Simulation summary

Os2Si3 (Pbcn), +3% biaxial strain in the (001) plane by PBEsol -> directionally averaged hole effective mass (harmonic mean) 0.740 m_0, strain energy 35.11 meV atom⁻¹, average in-plane stress (tensile positive) 12.91 GPa
Ti2GaAl (Pmm2) by LDA -> density of states within about 0.4 eV of the Fermi energy 0.787 states/eV per atom
Mg2SSe (Cm) by PET-OMAD-S (machine-learned potential) -> cell volume per atom 24.3 Å^3/atom
AlGaN2 (R-3m) by HSE06@PBE -> calculated band gap Eg 3.36 eV
CaZnPt2F12 (P-1) by PET-MAD-S 1.6 (machine-learned potential) -> formation enthalpy -2.28 eV/atom
Ti4SiGe3 (Pmm2) by PBEsol (remark: doubtful) -> density of states within about 0.2 eV of the Fermi energy 0.469 states/eV per atom
Ni7Al2Si2 (P-6m2) by LDA (remark: doubtful: it includes the strain energy of another functional's geometry) -> formation enthalpy -0.55 eV/atom
Ba4HfZr3O12 (Im-3m), -2% biaxial strain in the (001) plane by PET-OMAD-S (machine-learned potential) -> strain energy 13.52 meV atom⁻¹, average in-plane stress (tensile positive) -7.761 GPa
K3ZnH5 (I4/mcm), +1.5% biaxial strain in the (100) plane, other dimensions held by PBEsol -> calculated band gap Eg 3.52 eV
monoclinic HfO2 (P2_1/c) by PBE+D3(BJ) -> calculated lowest direct band-gap energy E_dir 4.120 eV; vs observed: smallest direct gap = 5.61 eV (monoclinic, powder, 300 K, diffuse reflectance)
η-AuSn4 (Ccce), -1.2% biaxial strain in the (100) plane by PET-MAD-S 1.6 (machine-learned potential) -> cell volume per atom 25.3 Å^3/atom; vs observed: unstrained AuSn4 (Aea2): volume = 24.84 Å³/atom (diffraction)
CuBr, nanosheet by GFN1-xTB (tight binding) (remark: doubtful) -> directionally averaged hole effective mass (harmonic mean) 5.347 m_0
InAl5N3As3 (P3m1), at 6 GPa by PBE+D3(BJ) -> cell volume per atom 15.2 Å^3/atom
zincblende SiGe (F-43m) by PBE -> bulk modulus K 73 GPa
HfSiO4 (Cmmm) by PBE -> formation enthalpy -2.92 eV/atom; vs observed: HfSiO4 (hafnon (zircon structure), I41/amd): formation enthalpy = -2050.6 kJ/mol (298 K, drop solution calorimetry)
Pd (R-3m) by PBEsol -> calculated band gap Eg 0.00 eV; vs observed: Pd (Fm-3m): band gap = 0 eV (a metal, no gap)
SnSi2Ge3 (P3m1), -2.4% biaxial strain in the (11-20) plane, other dimensions held by GFN1-xTB (tight binding) -> strain energy 15.40 meV atom⁻¹, average in-plane stress (tensile positive) -4.352 GPa
NaPb (P4/mmm) by PBE+D3 -> lowest ω_opt(Γ) (< 0 if imaginary) 105.9 cm-1
Mg2MoN2Cl (P-6m2) by revPBE -> cell volume per atom 13.7 Å^3/atom
Ca2CdH6 (I4/mmm) by r2SCAN -> crystal density 3.217 g/cm³, mean nearest-neighbour distance 2.079 angstrom, a-axis lattice constant 3.955 angstrom, unit-cell edge length c 13.11 angstrom, average distance from the Cd site to its 6 nearest neighbors 1.945 angstrom
In2AlN3 (P-3m1) by PET-OMat-S (machine-learned potential) -> bulk modulus K 178 GPa
MoZn3 (Pm-3m) by PBE -> cell volume per atom 14.4 Å^3/atom
KSrLaWO6 (F-43m) by r2SCAN (remark: doubtful) -> me* 0.70 m_0
WMo3Te8 (Imm2) by rev-vdW-DF2 -> cell volume per atom 25.4 Å^3/atom